Computed values

At the r2SCAN meta-GGA level, MgCd2Zn2O5 (P1) (P1 order) shows an energy relative to the Imm2 ordering of 4.276 meV per atom.
According to PET-OMat-S (machine-learned potential), Co$_2$Ga$_2$Lu (I4/mmm, tetragonal) has a B$_0$ of 116 GPa.
At the HSE06 hybrid DFT level, a nanosheet of ordered HfS$_{1.5}$Se$_{0.5}$ shows a calculated energy gap of 1.72 eV.
At the r2SCAN meta-GGA level, KAg2AsO4 (I222) shows a minimum optical phonon frequency ω$_{min}$ at the Γ point (imaginary modes negative) of 57.25 1/cm.
At the HSE06 hybrid DFT level, Ag$_2$Pd$_3$ (P4/mmm, tetragonal) shows a D(E) averaged from about 0.2 eV below to about 0.2 eV above E$_F$ of 0.443 states/eV per atom.
According to SevenNet-l3i5 (machine-learned potential), Ru2Hf2C3 (C2/m) has a volume of 12.6 A^3/atom.
According to r2SCAN meta-GGA, Ga$_2$MnO$_8$Sb (Cmmm, orthorhombic) (under an applied pressure of 15 GPa) has a length of lattice vector a of 6.192 Å, a lattice constant b of 6.290 Å, a cell length c of 5.906 Å, a density ρ of 6.412 g/cc, an average nearest-neighbor distance ⟨d$_{NN}$⟩ of 1.868 Å and a shortest O–neighbor distance in the first coordination shell of 1.808 Å.
According to WC, VCo2Pb (Fm-3m) has a D(E) averaged from about 0.2 eV below to about 0.2 eV above E$_F$ of 1.150 states/eV per atom, an avg. Fermi velocity v$_F$ of 1.382 10⁵ m/s, a spin polarization around the Fermi energy of 62.08 % and a maximum site-projected spin moment of 1.001 μB.
According to r2SCAN meta-GGA, GeO$_2$Sr$_2$Te$_2$ (C2/m, monoclinic) (under an applied pressure of 3 GPa) has a CBM effective mass of 1.54 m_0.
At the rVV10 level, TaPt3Se8 (C2/m) shows a volume of 22.8 A^3/atom.
At the r²SCAN+D4 level, C$_6$Cl$_2$N$_2$S$_4$ (P2$_1$/c, monoclinic) (under an applied pressure of 2 GPa) shows a volume of 15.1 A^3/atom. In the lab, C6Cl2N2S4 (P21/c) at ambient pressure shows a volume of 16.90 Å³/atom (293 K, diffraction).
At the r2SCAN meta-GGA level, CaO$_6$PbSn$_2$ (Fm-3m, cubic) shows an energy difference ΔE with respect to the Pmm2 phase of 22.27 meV per atom.
At the AM05 level, Ge$_2$InMg$_3$Pd$_2$Ru (Amm2, orthorhombic) (remark: doubtful: it includes the strain energy of another functional's geometry) shows a formation energy of -0.42 eV atom⁻¹.
According to DFT (PBEsol), Zn2SnSiP4 (I-4) has a B$_0$ of 82 GPa.
At the MS0 level, C$_4$H$_6$Cl$_{10}$Ge$_4$ (P-1, triclinic) (remark: doubtful: it includes the strain energy of another functional's geometry) shows a formation energy of -0.59 eV atom⁻¹.
According to DFT (PBEsol), C$_2$HfN$_5$Nb$_6$ (Imm2, orthorhombic) (under an applied pressure of 8 GPa) has a volume of 10.6 A^3/atom.
At the DFT (PBEsol) level, Pt$_5$Ta$_3$ (Cmmm, orthorhombic) shows a volume of 15.7 A^3/atom.
According to HSE06 hybrid DFT, LiNbO3-type MnO$_3$Ti (under an applied pressure of 5 GPa) has a calculated minimum vertical band gap of 3.066 eV and a maximum site-projected spin moment of 4.107 μB. As measured, MnO3Ti (R3c) at ambient pressure has an ordered moment of 3.9 μB (for Mn, 2 K, neutron diffraction).
According to GLLB-SC, MgPb$_4$SSe$_4$ (I4/m, tetragonal) (under an applied pressure of 6 GPa) has a calculated minimum vertical band gap of 1.465 eV.
According to mBEEF, ILaNiO$_6$ (P312, trigonal) has a volume of 13.4 A^3/atom.
At the r2SCAN meta-GGA level, Cr2ZrS4 (C2/m) (spins alternating (100) planes) shows a volume of 18.5 A^3/atom.
At the r2SCAN meta-GGA level, SeTe$_2$Zn$_3$ (C2/c, monoclinic) shows an average nearest-neighbor distance at the 6-coordinate Zn site of 2.838 Å.
At the r2SCAN meta-GGA level, CuSr (R-3m, rhombohedral) (-0.75% equibiaxial strain in (0001)) shows a perpendicular strain ε$_⊥$ along the (0001) normal of 0.415 %.
According to SevenNet-0 (machine-learned potential), MgHfO3 (P4mm) has a minimum optical phonon frequency ω$_{min}$ at the Γ point (imaginary modes negative) of 58.70 1/cm.
According to DFT-LDA, AgNiSn$_6$ (P-3, trigonal) has a calculated energy gap of 0.00 eV.
According to HSEsol, aluminum nitride (shear strain of +4.5% between the [1-100] and [11-20] directions) has a calculated minimum vertical band gap of 5.560 eV. Experimentally, unstrained AlN (wurtzite, P63mc) has a band gap of 6.3 eV (298 K).
At the MACE-MPA-0 (machine-learned potential) level, CaO$_8$SrY$_2$ (Cm, monoclinic) shows a volume of 14.8 A^3/atom.
At the r²SCAN+rVV10 level, N$_5$Sr$_2$Zr$_2$ (P4/mmm, tetragonal) shows a D(E) averaged from about 0.2 eV below to about 0.2 eV above E$_F$ of 0.512 states/eV per atom.
At the HSE06 hybrid DFT level, LaMg$_5$Sr$_4$ (P4/mmm, tetragonal) shows a D(E) averaged from about 0.2 eV below to about 0.2 eV above E$_F$ of 0.826 states/eV per atom.
According to DFT-LDA, CaFeGe$_2$Ir (I-4m2, tetragonal) has a D(E) averaged from about 0.2 eV below to about 0.2 eV above E$_F$ of 0.696 states/eV per atom, a spin polarization around the Fermi energy of -32.98 % and a maximum site-projected spin moment of 0.423 μB.
At the r²SCAN+rVV10 level, C$_2$H$_6$Zn (P2$_1$/c, monoclinic) (under an applied pressure of 2 GPa) shows a CBM effective mass of 0.91 m_0.
At the HSE06 hybrid DFT level, NiO$_3$Sc (Pnma, orthorhombic) (antiferromagnetic order between adjacent (001) planes) shows a net spin moment of 0.00 μB/atom.